HfO(OH)2 in No. 14 was studied in HSE, where its computed electronic band gap equals 6.6 eV.
rosiaite-type lead metaantimonate was studied in r²SCAN, where its computed electronic band gap equals 2.6 eV. As measured, it has a band gap of 3.54 eV (powder, UV-vis diffuse reflectance).
Cd4OS3 in I-42m was studied in HSE, where its computed electronic band gap equals 1.6 eV.
ordered In0.8Ga0.2N in No. 4 was studied in HSE, where its computed electronic band gap equals 1.1 eV. Experiment gives In0.8Ga0.2N (alloy, P63mc) a band gap of 0.98 eV (film, 10 K, photoluminescence).
mullite-type Bi2Ga4O9 was studied in G0W0 with spin-orbit coupling, where its computed electronic band gap equals 4.7 eV. As measured, Bi2Ga4O9 (Pbam) has a band gap of 2.75 eV (powder).
Rb2K2Ge9 in No. 107 was studied in G0W0 with spin-orbit coupling, where its computed electronic band gap equals 1.9 eV.
Within r²SCAN, TaNiB in No. 62 is found to have a computed electronic band gap of 0.0 eV.
Within HSE, ScAlO3 perovskite in Pnma is found to have a computed electronic band gap of 6.6 eV.